Calculated properties

In the lab, MoNCl3 (P-1) shows a density of 2.93 g/cm³ (X-ray density). With r²SCAN+D4, we obtain for MoNCl$_{3}$ (P-1) a theoretical density of 2.88 g cm⁻³ and a decomposition energy (negative if stable) of 114 meV per atom.
Experimentally, ZrSiO4 (I41/a) has a density of 5.16 g/cm³ (reidite, scheelite type). Calculations on reidite (ZrSiO$_{4}$) with GGA-PBE yield a theoretical density of 5.04 g cm⁻³, a decomposition energy (negative if stable) of 81 meV per atom and a cohesive energy E$_{c}$ of 6.91 eV/atom.
Calculations on La$_{2}$CCl$_{2}$ (P-3m1) with r²SCAN+D4 yield a total magnetic moment per atom of 0.00 Bohr magnetons per atom.
Calculations on Co$_{2}$RhSn$_{2}$ (Pmc2$_{1}$) with r²SCAN yield a theoretical density of 9.52 g cm⁻³, a decomposition energy (negative if stable) of 191 meV per atom, a cohesive energy E$_{c}$ of 4.34 eV/atom and a Fermi-level density of states of 0.40 per eV per atom.
Calculations on LiMgF3 (Pna21) with r²SCAN yield a total magnetic moment per atom of 0.00 Bohr magnetons per atom.
Calculations on Co$_{2}$TeO$_{6}$ (P312) with r²SCAN+U yield a theoretical density of 6.02 g cm⁻³ and a decomposition energy (negative if stable) of 53 meV per atom.
Calculations on BaSiO2Cl2 (P63/mmc) (compare: mixture) with BEEF-vdW (remark: relaxed again to a c axis 7% longer than its try's) yield a BEEF-vdW formation energy of -2.756 eV/atom, a Bayesian error estimate for the energy of formation (BEEF-vdW) of 0.204 eV/atom, a spread of ΔE = E − E(competing-phase mixture) of 15 meV per atom and an ensemble probability of stability against decomposition into its competing phases of 1 %.
With r²SCAN, we obtain for KIr$_{4}$ZnP$_{4}$ (I-4m2) a mean atomic volume of 18.6 Å³ per atom.
Calculations on LuSCl (P6$_{3}$mc) with r²SCAN+rVV10 yield a total magnetic moment per atom of 0.00 Bohr magnetons per atom.
With r²SCAN, we obtain for ordered MnSe$_{0.5}$S$_{0.5}$ (P4/nmm) a formation energy of -0.96 eV/atom.
As measured, YCo2 (Fd-3m) has a volume of 15.65 Å³/atom (diffraction). With r²SCAN, we obtain for C15 YCo$_{2}$ a mean atomic volume of 15.4 Å³ per atom.
Calculations on Na$_{2}$Ba$_{2}$(O$_{2}$)$_{3}$ (I2$_{1}$3) with HSE yield a calculated energy band gap of 4.53 eV.